Simulation summary

compound	symmetry	case	functional	remark	result	observed
Al₂Cu₂Pt	No. 160	-	PET-OMat-S (machine-learned potential)	-	ΔE_f -0.3 eV per atom	-
gallium antimonide	No. 166	-	PBE	-	compression modulus 42 GPa	GaSb (zincblende, F-43m): bulk modulus 57 GPa
silica	No. 182	at 8 gigapascals	PBEsol+D3(BJ)	without LO-TO splitting	ω_max(Γ) 1346 cm-1	SiO2 (rutile (stishovite), P42/mnm) at ambient pressure: highest zone-centre phonon 967 cm⁻¹ (Raman scattering)
CaFe2S4	I41/amd	at 9 GPa	HSEsol	-	maximum atom-resolved spin moment 1.199 μ_B	-
B20 manganese monosilicide	-	[111] axis strained uniaxially by +0.8%	PBEsol	-	atomic volume 11 Å³/atom	unstrained MnSi (P213): volume 11.82 Å³/atom (diffraction)
V₂ZrN₃	No. 12	-	MACE-MPA-0 (machine-learned potential)	without LO-TO splitting	ω_max(Γ) 529 cm-1	-
InSc₂YN₄	No. 119	(001) biaxial strain, ε = +2.25%	PBE	-	calculated lowest direct bandgap 0.726 eV	-
Pt₅NiGeSi₅	No. 6	-	PBE	-	ΔE_f -0.5 eV per atom	-
MoSnSe₄	-	2D form	r²SCAN	-	electronic DOS in a window of about ±0.2 eV centered on the Fermi energy 0.349 states/eV per atom	-
Nb₂S₅	No. 5	-	PBE	doubtful	reciprocal of the direction-averaged inverse hole effective mass 0.976 m_0	-
SnSeTe	No. 156	fixed ZrSeTe cell	rVV10	-	electronic DOS in a window of about ±0.2 eV centered on the Fermi energy 0.445 states/eV per atom; average band velocity magnitude at E_F 6.213 10⁵ m/s	-
ordered Ge₀.₂₅Si₀.₇₅O₂	No. 5	(001) biaxial strain, ε = +0.8%	HSE06	-	calculated lowest direct bandgap 6.919 eV	-
In₂PCl	No. 160	-	PBE+D3(BJ)	-	ρ 3.999 g/cm^3; nearest-neighbor distance averaged over all atoms 2.651 Å; unit cell dimension a 4.216 Å; c 23.96 Å; average of the 3 shortest interatomic distances from the Cl site 2.801 Å	-
Pt₃SSe₃Te₂	No. 156	(0001) biaxial strain, ε = +1.5%	PBE+D3(BJ)	doubtful	electronic DOS in a window of about ±0.2 eV centered on the Fermi energy 0.301 states/eV per atom	-
ordered AlAs₀.₅Sb₀.₅	No. 31	under uniaxial strain of -4.5% in the [010] direction, other dimensions fixed	PBEsol	without LO-TO splitting	ω_max(Γ) 379 cm-1	-
Ni₆PtIrSi₈	No. 6	(001) biaxial strain, ε = -1.2%	optB88-vdW	-	electronic DOS in a window of about ±0.4 eV centered on the Fermi energy 0.280 states/eV per atom	-